First-principles data

tetragonal CoInSc₂ (P4/mmm, tetragonal) was studied in DFT (PBEsol), where its mean atomic volume equals 18 Å^3/atom.

cubic ordered Ta₀.₅Nb₀.₅ (Pm3̄m, cubic) (spin-orbit: if heavy) was studied in the Boltzmann equation for a metal (r²SCAN, scaled by Ziman's formula, with PBEsol's spin-orbit correction), where its ρ_ph(77 K) from Ziman's formula (r2SCAN, with any SOC correction) equals 3.11 μΩ-cm.

Ba2ErSbO6 (Fm-3m) was studied in hybrid DFT (HSE06), where its mean atomic volume equals 15 Å^3/atom. When it is measured, the volume is 14.80 Å³/atom (diffraction).

Within the bands' velocities (r²SCAN, with PBEsol's spin-orbit correction), TaNb4C5 (Immm) is found to have a Drude plasma frequency from r2SCAN, SOC-corrected where applicable of 7.40 eV.

Within DFT (r2SCAN), hexagonal Rh₇Ru₃ (P6̄m2, hexagonal) is found to have a majority-minus-minority spin polarisation of the current of 0.00 %, a lowest Drude plasma frequency in any crystal direction of 5.32 eV, a maximum plasma frequency over all directions of 7.98 eV, a ρλ product of 5.0 10⁻¹⁶ Ω m², a product of bulk resistivity and mean free path along the most favourable axis of 4.1 10⁻¹⁶ Ω m² and a resistivity × electron MFP, worst axis of 8.8 10⁻¹⁶ Ω m².

orthorhombic RuSc₅ (Cmmm, orthorhombic) was studied in DFT (r2SCAN), where its magnetic moment equals 0.0 μ_B/atom.

monoclinic OsGe₂ (osmium digermanide) (C2/m, monoclinic) (start: PBEsol) was studied in G₀W₀@PBEsol, where its G0W0/PBEsol hot-electron lifetime at 2 eV equals 12.6 fs, its PBEsol+G₀W₀ inelastic mean free path (IMFP) of 2 eV electrons equals 6.1 nm, its τ_h at 2 eV (G₀W₀, PBEsol starting point) equals 14.9 fs, its hole inelastic mean free path at 2 eV (G0W0 on top of PBEsol) equals 4.8 nm and its PBEsol+G₀W₀ inelastic mean free path (IMFP) of 5 eV electrons equals 2.1 nm.

orthorhombic CdInPSe (Pmn2₁, orthorhombic) (temperature: 300) was studied in r²SCAN+rVV10, where its c-axis lattice thermal conductivity at room temperature from the Boltzmann transport equation with r2SCAN equals 7.68 W/m·K.

KTaO3 (Pm-3m) was studied in r²SCAN with the gap of HSE06, with independent particles, where its largest principal refractive index at 450 nm equals 2.24.

Within Boltzmann equation in the hybrid HSE06, monoclinic CuNiO₁₂V₄ (C2, monoclinic) (remark: without scattering by spins) is found to have a κ_L,max/κ_L,min (HSE06, 300 K) of 1.6, a κ_L along the lowest-κ_L direction (HSE06, 300 K) of 1.84 W/m·K and a direction-averaged lattice thermal conductivity κ_lat at room temperature from the HSE06 phonon BTE of 2.32 W/m·K.

FeSn2 (I4/mcm) was studied in DFT (r2SCAN), where its formation energy equals 0.1 eV atom⁻¹.

trigonal CaO₆SnTe (P312, trigonal) was studied in DFT (r2SCAN), where its incompressibility equals 107 GPa.